Simulation summary

Calculations on a neutral vacancy on the I sublattice in KHgC2N2I (Cmcm) (simulation box of 28 atoms) with HSE06 hybrid DFT yield a computed widest gap near the Fermi level of 3.265 eV and a computed gap between filled and empty levels of 0.000 eV.
Calculations on NbVO5 (Pnma) with GW (G0W0@r2SCAN) yield a computed widest gap near the Fermi level of 3.458 eV and a computed gap between filled and empty levels of 3.458 eV.
With HSE06 hybrid DFT, we obtain for Ge replacing O in Ca4IrO6 (R-3c) (sublattice concentration 1/24) a computed widest gap near the Fermi level of 1.604 eV, a computed gap between filled and empty levels of 0.907 eV, a net spin moment of the cell of 2 μB and a largest spin moment on one atom of 0.548 μB.
In the lab, undoped AgGaO2 (α, delafossite, R-3m) shows a band gap of 2.38 eV. Calculations on Cr replacing Ga in 3R-silver gallium oxide (x_Cr = 14.3%) with AM05+U yield a computed widest gap near the Fermi level of 0.810 eV and a computed gap between filled and empty levels of 0.810 eV.
Calculations on a neutral Th self-interstitial in Rb2ThSnS4 (P2/m) (simulation box of 32 atoms) with HSE06 hybrid DFT yield a computed widest gap near the Fermi level of 1.236 eV and a computed gap between filled and empty levels of 1.236 eV.
Calculations on a neutral vacancy on the O sublattice in TiMn2O6 (P-31m) (simulation box of 27 atoms) with HSE06 hybrid DFT (remark: not the ground state) yield a computed widest gap near the Fermi level of 2.077 eV, a computed gap between filled and empty levels of 2.077 eV, a net spin moment of the cell of 20 μB and a largest spin moment on one atom of 3.637 μB.
In experiments on Al0.8In0.2N (alloy, P63mc), the band gap is 4.44 eV (film, in the basal plane, 300 K, spectroscopic ellipsometry). Calculations on a neutral Al self-interstitial in InAl4N5 (Imm2) (simulation box of 50 atoms) with DFT (PBEsol) yield a computed widest gap near the Fermi level of 1.748 eV and a computed gap between filled and empty levels of 0.000 eV.
Calculations on K3H2F (Immm) with DFT (PBEsol) yield a computed widest gap near the Fermi level of 3.616 eV and a computed gap between filled and empty levels of 3.616 eV.
With HSE06 hybrid DFT, we obtain for Ag substituting for Ca in K2NiF4-type Ca2SiO4 (I4/mmm) (1 in 10) a computed widest gap near the Fermi level of 4.794 eV, a computed gap between filled and empty levels of 0.517 eV, a net spin moment of the cell of 1 μB and a largest spin moment on one atom of 0.385 μB.
With HISS, we obtain for Rh replacing Ca in monocalcium aluminate (CaAl2O4) (P2_1/m) (sublattice concentration 1/4) a computed widest gap near the Fermi level of 4.763 eV, a computed gap between filled and empty levels of 4.763 eV, a net spin moment of the cell of 3 μB and a largest spin moment on one atom of 2.437 μB.
Calculations on Bi2Al4O9 (Pbam) with DD-r2SCANH yield a computed widest gap near the Fermi level of 5.138 eV and a computed gap between filled and empty levels of 5.138 eV.
With r2SCAN+D3(BJ)-ATM, we obtain for a neutral Rh interstitial in Rb2KRhCl6 (P-3m1) (30-atom cell) a computed widest gap near the Fermi level of 0.531 eV and a computed gap between filled and empty levels of 0.183 eV.
With DFT-LDA, we obtain for Al7GeC4O4 (C2/m) (distant pair) a computed widest gap near the Fermi level of 0.763 eV and a computed gap between filled and empty levels of 0.763 eV.
With DD-r2SCANH, we obtain for CaLu2Po4 (P2/m) a computed widest gap near the Fermi level of 1.375 eV and a computed gap between filled and empty levels of 1.375 eV.
Calculations on a neutral As-on-Ga antisite (next to 2 As and 2 Sb) in Ga2Al6As5Sb3 (Cm) (32-atom cell) with HSEsol (remark: doubtful) yield a computed widest gap near the Fermi level of 0.208 eV.
With HSE06 hybrid DFT, we obtain for a neutral Mg-on-Cu antisite in MgH6Cu3O6Cl2 (P-3m1) (36-atom cell) (remark: doubtful) a computed widest gap near the Fermi level of 3.699 eV.
Calculations on a neutral Cu interstitial in Li4Sr3Si2N6 (C2/m) (45-atom cell) with r2SCAN+D3(BJ)-ATM yield a computed widest gap near the Fermi level of 2.469 eV and a computed gap between filled and empty levels of 0.000 eV.
With GW (G0W0@r2SCAN), we obtain for In3Al2Sb5 (Cm) a computed widest gap near the Fermi level of 1.102 eV and a computed gap between filled and empty levels of 1.102 eV.
With DFT-LDA, we obtain for Sb replacing P (4-fold site) in Na3Ca3AlP4 (P6_3mc) (sublattice concentration 1/16) a computed widest gap near the Fermi level of 0.882 eV and a computed gap between filled and empty levels of 0.882 eV.
Calculations on Na3Ca3InP4 (P6_3mc) with HSE06 hybrid DFT yield a computed widest gap near the Fermi level of 1.677 eV and a computed gap between filled and empty levels of 1.677 eV.
Calculations on a neutral Cu interstitial in K2CoV2O7 (P-421m) (24-atom cell) with DFT (PBEsol) yield a computed widest gap near the Fermi level of 0.264 eV and a computed gap between filled and empty levels of 0.056 eV.
Measurements on undoped CrSi2 (P6222) find a band gap of 0.36 eV (single crystal, indirect, optical). With r2SCAN meta-GGA, we obtain for Mn substituting for Si in C40 CrSi2 (P6222) (1 in 18) a computed widest gap near the Fermi level of 0.251 eV and a computed gap between filled and empty levels of 0.000 eV.
Calculations on a neutral vacancy on the Zn sublattice (site 8 of 8) in Zn8SSe7 (R3m) (simulation box of 48 atoms) with HSE06 hybrid DFT (remark: doubtful: the moment doesn't fit the electron count, so bands are partly filled on this k-mesh) yield a computed widest gap near the Fermi level of 1.923 eV, a computed gap between filled and empty levels of 0.000 eV, a net spin moment of the cell of 1 μB and a largest spin moment on one atom of 0.270 μB.
Calculations on a neutral O vacancy (site 8 of 8) in MgZn7O8 (Cm) (32-atom cell) with HSE06 hybrid DFT yield a computed widest gap near the Fermi level of 2.483 eV and a computed gap between filled and empty levels of 2.483 eV.
Calculations on WMoS3Se (Imm2) with HSE06+D3(BJ) yield a computed widest gap near the Fermi level of 1.036 eV and a computed gap between filled and empty levels of 1.036 eV.
In the lab, Rb2MnF5 (P4/mmm) shows an ordered moment of 3.3 μB (for Mn, give or take 0.1, by neutron diffraction, on a powder). With HSE06 hybrid DFT, we obtain for Rb2MnF5 (P4/mmm) a computed widest gap near the Fermi level of 4.133 eV, a computed gap between filled and empty levels of 4.133 eV and a largest spin moment on one atom of 3.463 μB.
With r2SCAN meta-GGA, we obtain for Ag2GaBO4 (I-4) a computed widest gap near the Fermi level of 0.909 eV and a computed gap between filled and empty levels of 0.909 eV.
With HSEsol, we obtain for GaAl4P4As (I-4) a computed widest gap near the Fermi level of 2.150 eV and a computed gap between filled and empty levels of 2.150 eV.
Experiment gives undoped MgSiO3 (enstatite, Pbca) a band gap of 8.8 eV (300 K, normal-incidence specular reflectance). With DD-RSH-CAM, we obtain for neutral Mg on the Si site (site 1 of 2) in magnesium metasilicate (MgSiO3) (Imm2) (simulation box of 30 atoms) a computed widest gap near the Fermi level of 4.559 eV, a net spin moment of the cell of 2 μB and a largest spin moment on one atom of 0.712 μB.
Calculations on Mg3Cd3STe5 (P3m1) with PBE0 yield a computed widest gap near the Fermi level of 2.101 eV and a computed gap between filled and empty levels of 2.101 eV.
Calculations on Bi substituting for Se in Ga2SSeTe (Cm) (1 in 6) with HSE06 hybrid DFT yield a computed widest gap near the Fermi level of 1.162 eV and a computed gap between filled and empty levels of 0.000 eV.
With DFT-LDA, we obtain for Hg replacing Cd (next to 4 Te) in Mg2Cd2SeTe3 (R3m) (sublattice concentration 1/8) a computed widest gap near the Fermi level of 0.417 eV and a computed gap between filled and empty levels of 0.417 eV.